Relaxed structures from a DFT study of Zr on Si's site in Si2CN4 (Aea2)

They can include metastable forms and reference structures, such as a clean host or a free molecule. Learned potentials proposed many of the starting structures, and made any amorphous part.

A periodic cell (C12N48Si23Zr), relaxed in DD-RSH-CAM with forces of up to 0.26 eV/Å left:
84
Lattice="10.9346 0 0 5.4673 -6.963 -7.2743 5.4673 6.963 -7.2743" pbc="T T T"
C 16.377 0.027 -14.371
C 10.751 -0.302 -14.137
N 19.38 -1.154 -11.973
C 19.146 0.015 -11.957
N 13.86 -1.136 -11.904
C 13.662 0.04 -11.881
N 18.906 1.18 -11.899
N 13.46 1.213 -11.813
Si 7.724 -4.149 -9.782
Si 15.893 -2.815 -9.755
Si 13.175 -4.14 -9.684
Si 10.429 -2.798 -9.711
Si 11.443 2.847 -9.715
Si 16.937 2.78 -9.716
Si 8.682 4.136 -9.652
Si 14.223 4.158 -9.678
N 10.725 -1.148 -9.508
C 10.928 0.026 -9.524
C 16.42 -0.029 -9.518
N 16.625 1.14 -9.539
N 11.131 1.201 -9.497
N 16.218 -1.201 -9.448
N 17.125 -3.808 -9.153
N 8.932 -3.221 -8.962
N 12.943 3.255 -8.96
N 11.675 -3.722 -8.94
N 14.444 -3.254 -8.892
N 7.48 3.161 -8.914
N 15.691 3.657 -8.939
N 10.21 3.773 -8.94
Si 11.479 -4.125 -7.275
Si 8.77 -2.846 -7.283
Si 14.116 -2.713 -7.269
N 13.556 -1.137 -7.263
Si 7.689 2.753 -7.259
Si 13.107 2.866 -7.295
Si 15.912 3.956 -7.275
Si 10.374 4.174 -7.281
Zr 5.809 -4.311 -7.244
C 13.498 0.049 -7.184
N 11.117 -5.763 -7.081
N 8.384 -1.218 -7.078
C 8.268 -0.034 -7.09
N 8.16 1.152 -7.059
N 13.42 1.229 -7.076
N 10.699 5.818 -7.073
N 5.526 5.51 -7.04
N 5.094 -6.103 -6.66
N 7.615 -3.802 -6.477
N 12.97 -3.747 -6.506
N 10.276 -3.166 -6.518
N 6.166 2.991 -6.498
N 11.62 3.255 -6.529
N 14.381 3.742 -6.546
N 8.867 3.784 -6.529
N 15.567 -2.902 -6.408
Si 11.48 2.855 -4.867
Si 8.724 4.187 -4.869
Si 14.242 4.165 -4.894
Si 7.693 -4.1 -4.812
Si 13.128 -4.137 -4.841
Si 10.416 -2.782 -4.848
Si 4.866 -2.711 -4.75
Si 6.032 2.797 -4.806
C 10.95 0.037 -4.662
N 10.762 -1.141 -4.637
N 11.139 1.214 -4.643
C 5.453 0.037 -4.411
N 5.721 1.192 -4.428
N 5.186 -1.12 -4.325
N 13.024 3.206 -4.167
N 6.143 -3.714 -4.116
N 11.625 -3.747 -4.089
N 8.913 -3.15 -4.072
N 7.531 3.231 -4.073
N 4.8 3.782 -4.11
N 10.236 3.812 -4.143
N 3.39 -3.202 -4.031
C 2.709 -0.014 -2.205
C 8.268 0.012 -2.189
N 2.57 1.173 -2.222
N 8.035 1.181 -2.205
N 2.836 -1.196 -2.132
N 8.51 -1.154 -2.129

A periodic cell (C12N48Si23Zr, charge -1, net moment 1 μB), relaxed in DD-RSH-CAM with forces of up to 0.18 eV/Å left:
84
Lattice="10.9346 0 0 5.4673 -6.963 -7.2743 5.4673 6.963 -7.2743" pbc="T T T"
C 16.399 0.034 -14.366
N 19.368 -1.158 -11.958
N 13.907 -1.124 -11.878
C 13.679 0.049 -11.867
C 19.148 0.014 -11.939
N 18.919 1.181 -11.868
N 13.45 1.216 -11.808
Si 7.729 -4.152 -9.756
Si 13.176 -4.128 -9.691
Si 15.92 -2.867 -9.704
Si 10.435 -2.797 -9.706
Si 16.938 2.769 -9.699
Si 11.46 2.853 -9.714
Si 14.23 4.16 -9.675
Si 8.695 4.133 -9.64
N 10.753 -1.145 -9.52
C 16.436 -0.052 -9.494
C 10.945 0.03 -9.525
N 16.615 1.127 -9.505
N 11.136 1.207 -9.492
N 16.257 -1.226 -9.44
N 17.139 -3.872 -9.138
N 8.941 -3.205 -8.957
N 11.675 -3.723 -8.936
N 14.419 -3.231 -8.906
N 7.491 3.152 -8.907
N 12.953 3.257 -8.947
N 15.706 3.679 -8.927
N 10.223 3.77 -8.926
Si 11.49 -4.111 -7.267
Si 8.773 -2.832 -7.274
Si 14.155 -2.732 -7.258
N 13.567 -1.144 -7.256
Si 13.117 2.859 -7.284
Si 15.918 4.017 -7.26
Si 10.392 4.178 -7.268
Zr 5.767 -4.492 -7.195
C 13.513 0.04 -7.179
Si 7.701 2.777 -7.245
N 15.432 -6.178 -7.126
N 11.124 -5.753 -7.073
N 8.459 -1.174 -7.113
C 8.306 0 -7.086
N 13.438 1.223 -7.073
N 10.737 5.822 -7.073
N 8.173 1.185 -7.016
C 15.908 6.667 -7.045
N 5.492 5.575 -6.943
N 7.633 -3.751 -6.474
N 12.978 -3.746 -6.496
N 10.296 -3.145 -6.513
N 6.175 3.031 -6.502
N 11.629 3.251 -6.516
N 14.383 3.744 -6.537
N 8.883 3.807 -6.516
N 15.584 -2.916 -6.398
Si 14.247 4.161 -4.884
Si 7.694 -4.094 -4.842
Si 13.141 -4.135 -4.834
Si 10.423 -2.791 -4.837
Si 4.875 -2.712 -4.761
Si 6.039 2.813 -4.813
Si 11.495 2.853 -4.848
Si 8.751 4.2 -4.848
N 11.162 1.202 -4.651
N 10.773 -1.15 -4.606
C 10.967 0.027 -4.649
N 5.717 1.199 -4.471
C 5.455 0.042 -4.427
N 5.192 -1.115 -4.317
N 13.041 3.197 -4.154
N 11.633 -3.764 -4.08
N 6.148 -3.713 -4.111
N 8.923 -3.159 -4.063
N 7.534 3.249 -4.079
N 4.806 3.785 -4.103
N 10.252 3.797 -4.118
N 3.397 -3.2 -4.017
N 7.99 1.173 -2.272
C 2.754 -0.019 -2.2
C 8.246 0.013 -2.217
N 2.655 1.169 -2.243
N 2.847 -1.206 -2.106
N 8.498 -1.153 -2.136

A periodic cell (C12N48Si23Zr, charge -3, net moment 1 μB), relaxed in DD-RSH-CAM with forces of up to 0.10 eV/Å left:
84
Lattice="10.9346 0 0 5.4673 -6.963 -7.2743 5.4673 6.963 -7.2743" pbc="T T T"
N 19.35 -1.224 -11.928
C 13.722 0.05 -11.863
C 19.158 -0.043 -11.902
N 13.909 -1.13 -11.829
N 18.968 1.135 -11.813
N 13.514 1.223 -11.835
Si 13.203 -4.126 -9.677
Si 10.473 -2.816 -9.694
Si 15.966 -2.843 -9.671
Si 11.499 2.832 -9.684
Si 17.006 2.821 -9.661
Si 7.816 -4.295 -9.631
N 10.836 -1.169 -9.556
Si 14.263 4.148 -9.636
Si 8.777 4.275 -9.603
C 11.03 0.002 -9.546
N 11.232 1.174 -9.506
N 16.241 -1.173 -9.414
C 16.477 -0.007 -9.444
N 16.71 1.165 -9.425
N 17.203 -3.814 -9.125
N 8.977 -3.139 -8.95
N 11.727 -3.703 -8.936
N 14.452 -3.239 -8.898
N 13.006 3.215 -8.918
N 7.536 3.262 -8.889
N 10.268 3.693 -8.913
N 15.745 3.698 -8.888
N 10.6 -5.687 -7.454
Zr 5.923 -4.629 -7.274
Si 11.375 -4.267 -7.31
Si 8.822 -2.822 -7.258
Si 10.403 4.315 -7.3
N 10.565 5.943 -7.256
N 15.458 -6.226 -7.196
Si 14.158 -2.865 -7.222
Si 7.755 2.821 -7.25
Si 13.111 2.823 -7.246
Si 15.94 3.981 -7.208
N 13.676 -1.217 -7.104
N 8.535 -1.147 -7.078
C 8.362 0.024 -7.106
C 13.521 -0.036 -7.097
N 13.351 1.148 -7.064
N 8.205 1.207 -7.098
C 15.925 6.625 -7.021
N 5.477 5.531 -6.816
N 12.941 -3.885 -6.506
N 10.337 -3.13 -6.487
N 6.22 3.005 -6.485
N 11.66 3.338 -6.481
N 14.415 3.652 -6.492
N 8.928 3.797 -6.481
N 7.646 -3.676 -6.43
N 15.597 -3.145 -6.401
Si 13.17 -4.168 -4.817
Si 7.742 -4.07 -4.822
Si 4.904 -2.807 -4.791
Si 10.471 -2.791 -4.825
Si 6.087 2.78 -4.796
Si 11.532 2.868 -4.819
Si 14.259 4.08 -4.832
Si 8.798 4.197 -4.833
N 11.107 1.221 -4.668
N 10.812 -1.145 -4.569
C 10.972 0.038 -4.63
N 5.284 -1.17 -4.523
C 5.518 -0.008 -4.514
N 5.766 1.158 -4.464
N 11.665 -3.774 -4.055
N 6.197 -3.739 -4.077
N 13.096 3.074 -4.095
N 7.583 3.228 -4.073
N 4.846 3.744 -4.09
N 10.299 3.829 -4.083
N 3.417 -3.179 -4.004
N 8.974 -3.16 -4.024
N 8.03 1.167 -2.265
C 8.257 0.003 -2.193
N 8.487 -1.168 -2.112
N 3.086 -1.086 -2.023
N 2.662 1.166 -1.751
C 3.362 0.062 -1.502
C 4.645 0.108 -0.456

A periodic cell (C12N48Si23Zr, charge +1, net moment 1 μB), relaxed in DD-RSH-CAM with forces of up to 0.23 eV/Å left:
84
Lattice="10.9346 0 0 5.4673 -6.963 -7.2743 5.4673 6.963 -7.2743" pbc="T T T"
C 16.383 0.033 -14.36
N 19.394 -1.151 -11.998
C 19.152 0.019 -11.958
N 13.833 -1.143 -11.909
C 13.642 0.034 -11.902
N 13.42 1.206 -11.868
N 18.931 1.186 -11.896
Si 7.732 -4.135 -9.764
Si 15.88 -2.793 -9.753
Si 13.177 -4.146 -9.682
Si 10.442 -2.787 -9.709
Si 11.437 2.85 -9.713
Si 16.957 2.778 -9.735
Si 8.691 4.149 -9.654
Si 14.211 4.153 -9.679
N 10.747 -1.144 -9.498
C 10.935 0.032 -9.514
C 16.42 -0.016 -9.51
N 16.654 1.147 -9.528
N 11.123 1.21 -9.494
N 16.186 -1.181 -9.441
N 17.13 -3.759 -9.119
N 8.947 -3.21 -8.956
N 12.937 3.256 -8.955
N 11.677 -3.727 -8.939
N 14.442 -3.257 -8.89
N 7.481 3.179 -8.916
N 15.685 3.624 -8.943
N 10.215 3.787 -8.935
Si 11.485 -4.126 -7.273
Si 8.789 -2.825 -7.284
Si 14.117 -2.716 -7.27
Si 7.707 2.765 -7.267
Si 13.089 2.857 -7.292
Si 15.876 3.844 -7.289
Si 10.377 4.187 -7.273
Zr 5.845 -4.29 -7.247
N 13.594 -1.133 -7.24
C 13.521 0.051 -7.176
N 5.571 5.478 -7.235
N 11.127 -5.758 -7.067
N 8.393 -1.205 -7.071
C 8.259 -0.025 -7.087
N 8.128 1.158 -7.059
N 13.435 1.232 -7.082
N 10.7 5.826 -7.064
C 5.243 6.601 -6.951
N 15.904 -6.196 -6.716
N 7.614 -3.778 -6.48
N 12.982 -3.757 -6.511
N 10.286 -3.159 -6.52
N 6.183 3.035 -6.483
N 11.617 3.258 -6.525
N 14.373 3.738 -6.538
N 8.869 3.793 -6.527
N 15.581 -2.928 -6.418
Si 10.422 -2.775 -4.851
Si 11.478 2.854 -4.864
Si 8.733 4.182 -4.864
Si 14.239 4.16 -4.876
Si 7.691 -4.093 -4.807
Si 13.137 -4.129 -4.843
Si 4.873 -2.711 -4.752
Si 6.036 2.803 -4.787
N 10.76 -1.137 -4.621
C 10.95 0.04 -4.648
N 11.14 1.216 -4.626
N 5.214 -1.121 -4.356
C 5.459 0.04 -4.43
N 5.703 1.202 -4.437
N 13.022 3.203 -4.151
N 6.134 -3.728 -4.122
N 11.632 -3.746 -4.101
N 8.916 -3.151 -4.071
N 7.537 3.231 -4.068
N 4.81 3.801 -4.109
N 10.241 3.815 -4.135
N 3.394 -3.191 -4.034
C 2.693 0 -2.178
C 8.283 0.004 -2.179
N 8.051 1.172 -2.198
N 2.847 -1.179 -2.142
N 8.547 -1.159 -2.098
N 2.508 1.184 -2.145

A periodic cell (C12N48Si23Zr, charge -2), relaxed in HSE06:
84
Lattice="10.9346 0 0 5.4673 -6.963 -7.2743 5.4673 6.963 -7.2743" pbc="T T T"
C 16.354 0.029 -14.341
C 11.177 -0.012 -14.077
N 12.096 0.534 -13.288
C 13.111 0.124 -12.335
N 13.404 -1.137 -12.187
N 19.271 -1.192 -11.877
C 19.123 -0.003 -11.923
N 18.969 1.188 -11.916
N 13.658 1.136 -11.695
Si 7.636 -4.122 -9.753
Si 13.128 -4.122 -9.725
Si 10.381 -2.814 -9.718
Si 15.845 -2.793 -9.739
Si 11.477 2.823 -9.714
Si 16.918 2.837 -9.701
Si 8.729 4.148 -9.694
Si 14.211 4.155 -9.691
N 10.733 -1.175 -9.477
C 10.915 0.011 -9.483
C 16.402 0.011 -9.458
N 16.616 1.191 -9.455
N 16.22 -1.172 -9.387
N 11.072 1.199 -9.425
N 17.03 -3.852 -9.132
N 11.61 -3.765 -8.962
N 8.869 -3.184 -8.967
N 14.343 -3.175 -8.951
N 7.501 3.203 -8.953
N 10.25 3.798 -8.963
N 12.976 3.196 -8.943
N 15.716 3.795 -8.94
Si 11.441 -4.114 -7.283
Si 8.712 -2.843 -7.266
Si 14.194 -2.833 -7.266
Si 7.663 2.813 -7.279
Si 13.123 2.826 -7.272
Si 10.378 4.158 -7.285
Si 15.891 4.21 -7.25
Zr 5.936 -4.788 -7.243
C 8.197 -0.012 -7.089
C 13.643 -0.006 -7.057
N 8.078 1.181 -7.083
N 10.735 5.804 -7.056
N 11.049 -5.745 -7.047
N 8.322 -1.202 -7.05
N 13.847 -1.188 -7.029
N 13.432 1.174 -7.028
N 5.254 5.76 -6.925
N 8.88 3.779 -6.556
N 7.635 -3.855 -6.482
N 12.946 -3.774 -6.53
N 15.608 -3.315 -6.462
N 10.274 -3.098 -6.543
N 6.136 3.098 -6.546
N 11.609 3.217 -6.532
N 14.358 3.756 -6.538
Si 13.133 -4.13 -4.856
Si 4.942 -2.86 -4.856
Si 10.4 -2.773 -4.852
Si 6.003 2.811 -4.862
Si 14.2 4.14 -4.886
Si 8.596 4.344 -4.915
Si 7.756 -4.25 -4.82
Si 11.389 2.907 -4.849
N 5.29 -1.201 -4.681
N 10.78 -1.127 -4.606
C 5.471 -0.017 -4.641
C 10.882 0.071 -4.625
N 5.645 1.169 -4.551
N 10.984 1.267 -4.596
N 12.973 3.167 -4.162
N 10.176 3.94 -4.163
N 6.183 -3.782 -4.101
N 11.626 -3.747 -4.103
N 3.419 -3.186 -4.079
N 8.908 -3.14 -4.085
N 7.508 3.196 -4.114
N 4.758 3.757 -4.109
N 2.924 -1.157 -2.21
N 8.339 -1.172 -2.172
C 2.701 0.017 -2.167
C 8.191 0.016 -2.184
N 8.036 1.209 -2.152
N 2.466 1.196 -2.067

A periodic cell (C12N48Si23Zr, charge -3, net moment 1 μB), relaxed in HSE06 with forces of up to 0.12 eV/Å left:
84
Lattice="10.9346 0 0 5.4673 -6.963 -7.2743 5.4673 6.963 -7.2743" pbc="T T T"
N 19.322 -1.237 -11.905
C 19.147 -0.046 -11.873
N 13.884 -1.139 -11.796
C 13.735 0.053 -11.823
N 18.974 1.14 -11.771
N 13.568 1.239 -11.777
Si 13.197 -4.127 -9.691
Si 10.467 -2.824 -9.704
Si 15.961 -2.84 -9.677
Si 11.508 2.828 -9.693
Si 17.008 2.824 -9.671
Si 7.806 -4.309 -9.643
Si 14.267 4.154 -9.644
Si 8.782 4.274 -9.625
N 10.844 -1.182 -9.539
C 11.025 -0.001 -9.526
N 11.214 1.179 -9.472
N 16.266 -1.186 -9.368
C 16.479 -0.008 -9.415
N 16.688 1.176 -9.406
N 17.183 -3.843 -9.141
N 8.959 -3.135 -8.97
N 11.719 -3.716 -8.948
N 14.442 -3.23 -8.919
N 7.552 3.246 -8.91
N 13.025 3.191 -8.935
N 10.284 3.714 -8.933
N 15.762 3.731 -8.904
N 10.553 -5.662 -7.438
Zr 5.94 -4.685 -7.296
Si 11.375 -4.26 -7.311
Si 8.814 -2.832 -7.27
Si 7.764 2.822 -7.261
Si 13.123 2.827 -7.254
Si 10.412 4.328 -7.312
N 15.395 -6.212 -7.159
Si 14.165 -2.879 -7.235
Si 15.957 4.014 -7.218
N 10.592 5.965 -7.245
N 8.479 -1.166 -7.062
N 13.662 -1.235 -7.09
C 8.353 0.019 -7.095
C 13.53 -0.042 -7.079
N 8.245 1.215 -7.083
N 13.379 1.153 -7.035
C 15.934 6.658 -6.988
N 5.523 5.563 -6.807
N 12.95 -3.91 -6.523
N 7.652 -3.724 -6.45
N 10.348 -3.094 -6.506
N 6.218 2.995 -6.508
N 11.663 3.342 -6.496
N 14.421 3.684 -6.513
N 8.927 3.82 -6.498
N 15.628 -3.156 -6.437
Si 13.168 -4.174 -4.829
Si 7.749 -4.079 -4.828
Si 4.917 -2.822 -4.814
Si 10.472 -2.78 -4.834
Si 6.087 2.779 -4.813
Si 11.534 2.877 -4.832
Si 14.259 4.078 -4.843
Si 8.797 4.203 -4.843
N 11.062 1.242 -4.678
C 10.966 0.048 -4.621
N 5.313 -1.19 -4.519
N 10.844 -1.145 -4.534
C 5.523 -0.015 -4.51
N 5.746 1.164 -4.451
N 6.196 -3.769 -4.095
N 11.656 -3.788 -4.072
N 13.108 3.042 -4.114
N 7.592 3.212 -4.093
N 4.854 3.759 -4.108
N 10.311 3.86 -4.099
N 3.413 -3.166 -4.035
N 8.964 -3.126 -4.043
N 8.026 1.17 -2.269
C 8.244 -0.001 -2.179
N 8.465 -1.178 -2.072
N 3.061 -1.093 -2.018
N 2.632 1.157 -1.736
C 3.342 0.055 -1.485
C 4.623 0.117 -0.446

A periodic cell (C12N48Si23Zr, charge -2), relaxed in DD-RSH-CAM with forces of up to 0.19 eV/Å left:
84
Lattice="10.9346 0 0 5.4673 -6.963 -7.2743 5.4673 6.963 -7.2743" pbc="T T T"
C 16.36 0.025 -14.359
C 11.192 -0.029 -14.093
N 12.113 0.52 -13.328
C 13.114 0.122 -12.364
N 13.434 -1.128 -12.209
N 19.296 -1.179 -11.903
C 19.125 -0.001 -11.942
N 18.947 1.18 -11.936
N 13.628 1.141 -11.726
Si 7.635 -4.12 -9.743
Si 13.127 -4.121 -9.711
Si 10.381 -2.814 -9.707
Si 15.841 -2.791 -9.731
Si 11.473 2.823 -9.704
Si 16.918 2.837 -9.69
Si 8.724 4.151 -9.679
Si 14.211 4.156 -9.676
N 10.712 -1.166 -9.498
C 10.915 0.01 -9.502
C 16.395 0.016 -9.485
N 11.094 1.188 -9.451
N 16.642 1.183 -9.477
N 16.18 -1.155 -9.429
N 17.042 -3.821 -9.112
N 11.619 -3.745 -8.942
N 8.879 -3.206 -8.948
N 14.353 -3.196 -8.929
N 7.489 3.224 -8.931
N 12.962 3.219 -8.926
N 10.236 3.775 -8.943
N 15.705 3.77 -8.921
Si 11.445 -4.119 -7.271
Si 8.717 -2.844 -7.253
Si 14.192 -2.829 -7.251
Si 7.662 2.81 -7.267
Si 13.122 2.827 -7.262
Si 10.376 4.157 -7.273
Zr 5.937 -4.782 -7.233
Si 15.895 4.201 -7.238
N 11.081 -5.76 -7.07
N 8.363 -1.192 -7.073
N 13.869 -1.173 -7.05
C 8.209 -0.012 -7.109
C 13.64 -0.003 -7.076
N 8.062 1.171 -7.11
N 13.405 1.166 -7.054
N 10.716 5.81 -7.077
N 5.272 5.746 -6.934
N 7.62 -3.822 -6.462
N 12.937 -3.751 -6.509
N 10.266 -3.131 -6.521
N 6.144 3.103 -6.525
N 11.616 3.236 -6.516
N 14.367 3.736 -6.52
N 8.885 3.76 -6.539
N 15.595 -3.322 -6.438
Si 14.199 4.141 -4.876
Si 8.593 4.342 -4.909
Si 7.752 -4.236 -4.811
Si 13.131 -4.13 -4.843
Si 4.934 -2.855 -4.84
Si 10.399 -2.776 -4.84
Si 6 2.808 -4.846
Si 11.391 2.903 -4.842
N 5.263 -1.19 -4.682
N 10.755 -1.121 -4.63
C 5.465 -0.016 -4.644
C 10.887 0.066 -4.643
N 5.661 1.159 -4.562
N 11.021 1.252 -4.616
N 6.185 -3.76 -4.083
N 11.634 -3.73 -4.084
N 3.422 -3.204 -4.055
N 8.918 -3.157 -4.062
N 7.493 3.218 -4.093
N 12.962 3.191 -4.143
N 4.747 3.741 -4.091
N 10.163 3.909 -4.146
N 8.367 -1.159 -2.194
N 2.951 -1.142 -2.23
C 2.696 0.019 -2.178
C 8.194 0.018 -2.203
N 8.014 1.2 -2.175
N 2.428 1.186 -2.078

A periodic cell (C12N48Si23Zr, charge -3, net moment 1 μB), relaxed in DD-RSH-CAM with forces of up to 0.14 eV/Å left:
84
Lattice="10.9346 0 0 5.4673 -6.963 -7.2743 5.4673 6.963 -7.2743" pbc="T T T"
N 19.361 -1.22 -11.949
C 13.702 0.046 -11.854
C 19.169 -0.038 -11.914
N 13.857 -1.138 -11.843
N 18.977 1.139 -11.818
N 13.522 1.224 -11.803
Si 13.198 -4.137 -9.674
Si 10.472 -2.812 -9.7
Si 15.941 -2.815 -9.676
Si 11.496 2.842 -9.679
Si 17.024 2.826 -9.672
Si 7.795 -4.269 -9.63
N 10.825 -1.16 -9.566
Si 14.268 4.142 -9.623
Si 8.783 4.303 -9.616
C 11.011 0.014 -9.54
C 16.477 0.008 -9.455
N 11.201 1.187 -9.482
N 16.174 -1.141 -9.421
N 16.777 1.164 -9.443
N 17.195 -3.757 -9.136
N 11.722 -3.702 -8.94
N 14.439 -3.238 -8.91
N 8.981 -3.142 -8.945
N 13.006 3.207 -8.913
N 7.544 3.288 -8.893
N 10.275 3.732 -8.918
N 15.747 3.668 -8.89
N 10.565 -5.661 -7.451
Zr 6.036 -4.713 -7.331
Si 11.372 -4.251 -7.31
Si 7.768 2.817 -7.259
Si 10.398 4.334 -7.296
N 10.532 5.968 -7.252
Si 14.188 -2.895 -7.224
Si 8.82 -2.822 -7.25
Si 13.107 2.806 -7.243
Si 15.943 3.943 -7.21
N 15.504 -6.247 -7.137
N 8.481 -1.155 -7.072
N 13.734 -1.229 -7.087
C 13.539 -0.055 -7.089
C 8.364 0.023 -7.128
N 13.328 1.126 -7.063
N 8.264 1.212 -7.147
C 15.952 6.591 -6.999
N 5.495 5.487 -6.824
N 12.942 -3.889 -6.515
N 10.346 -3.102 -6.489
N 6.227 2.966 -6.491
N 11.659 3.349 -6.482
N 14.418 3.627 -6.491
N 8.926 3.8 -6.481
N 7.666 -3.697 -6.413
N 15.627 -3.216 -6.425
Si 13.18 -4.162 -4.828
Si 7.753 -4.069 -4.802
Si 4.924 -2.834 -4.824
Si 10.476 -2.775 -4.823
Si 6.084 2.758 -4.797
Si 11.525 2.884 -4.82
Si 14.264 4.079 -4.839
Si 8.78 4.194 -4.836
N 11.09 1.239 -4.667
N 5.308 -1.188 -4.581
N 10.82 -1.13 -4.554
C 10.967 0.054 -4.624
C 5.52 -0.024 -4.531
N 5.743 1.147 -4.436
N 11.675 -3.762 -4.063
N 6.21 -3.737 -4.067
N 13.095 3.077 -4.098
N 7.582 3.204 -4.073
N 4.851 3.743 -4.096
N 10.29 3.85 -4.09
N 3.426 -3.161 -4.018
N 8.981 -3.149 -4.015
C 8.263 -0.005 -2.167
N 8.019 1.155 -2.242
N 8.513 -1.173 -2.079
N 3.059 -1.047 -2.036
N 2.549 1.188 -1.674
C 3.305 0.085 -1.476
C 4.604 0.135 -0.444
